{"compound": "Ba3SrNb2O9", "space_group": "P-3m1", "method": "B3PW91", "calculated energy band gap [eV]": 4.75}
{"compound": "chalcopyrite copper gallium ditelluride", "system": "-0.5% strain applied along the [110] axis", "method": "r²SCAN", "hole conductivity effective mass (directional harmonic mean) [m0]": 0.191, "elastic strain energy [meV atom⁻¹]": 0.166, "uniaxial stress (+ tensile, − compressive) [GPa]": -0.387, "expt.": "CuGaTe2 (I-42d): hole mass 0.65 m_e (powder, doped, 300 K, density-of-states mass from measured Seebeck and Hall data)"}
{"compound": "TiTe2", "space_group": "P63/mmc", "method": "DFT-LDA", "E_f [eV atom⁻¹]": -0.60, "expt.": "TiTe2 (P-3m1): formation enthalpy -50.9 kcal/mol"}
{"compound": "In5C3N", "space_group": "P63mc", "system": "(10-10) biaxial strain, ε = -0.75%", "method": "PET-OMAD-S (machine-learned potential)", "elastic strain energy [meV atom⁻¹]": 1.081, "⟨σ∥⟩ (tension positive) [GPa]": -1.391}
{"compound": "Ag3Al4", "space_group": "R-3m", "method": "GGA-PBEsol", "a [Å]": 2.940, "unit-cell edge length c [Å]": 45.72, "ρ [g/cc]": 6.280, "average nearest-neighbour interatomic distance [Å]": 2.719}
{"compound": "C2H6N10O2", "space_group": "P-1", "system": "at 6 GPa", "method": "HSE06+D3(BJ)", "calculated min. direct gap [eV]": 4.381}
{"compound": "Ta4TiVFe2", "space_group": "P4/mmm", "method": "GGA-PBEsol", "volume [Å3/atom]": 14.8}
{"compound": "RuWMoO8", "space_group": "Cm", "system": "(100) biaxial strain, ε = +0.75%", "method": "GGA-PBEsol", "distance from W to its farthest first-shell neighbor [Å]": 2.076, "(100) out-of-plane strain [%]": -0.426}
{"compound": "CoPdSi", "space_group": "P4/nmm", "method": "DFT-LDA", "remark": "doubtful: it includes the strain energy of another functional's geometry", "E_f [eV atom⁻¹]": -0.62}
{"compound": "CoPd4Zn", "space_group": "P4/mmm", "system": "at p = 6 GPa", "method": "GGA-PBEsol", "volume change [%]": -2.851}
{"compound": "CoCuAl", "space_group": "I4mm", "system": "+0.75% strain applied along the [100] axis", "method": "WC", "average DOS within approximately ±0.2 eV of the Fermi level [states/eV per atom]": 0.479, "average vF [10⁵ m/s]": 3.898}
{"compound": "Cr5Ir", "space_group": "P4/mmm", "system": "+3% biaxial strain in the (001) plane, other dimensions held", "method": "GGA-PBEsol", "remark": "doubtful", "average nearest-neighbour interatomic distance [Å]": 2.483, "min. Cr–1NN distance [Å]": 2.439, "distance from Cr to its farthest first-shell neighbor [Å]": 2.901}
{"compound": "Hg3ZnS2Te2", "space_group": "P3m1", "system": "(0001) biaxial strain, ε = +2.4%", "method": "OFR2", "volume [Å3/atom]": 29.3}
{"compound": "PtTi", "space_group": "Pnma", "method": "HISS", "average DOS within approximately ±0.4 eV of the Fermi level [states/eV per atom]": 0.349}
{"compound": "Pd2Ir3Ni2", "space_group": "R3m", "method": "SevenNet-0 (machine-learned potential)", "bulk modulus B0 [GPa]": 245}
{"compound": "NbCo4Al", "space_group": "F-43m", "method": "PET-OMat-S (machine-learned potential)", "bulk modulus B0 [GPa]": 205}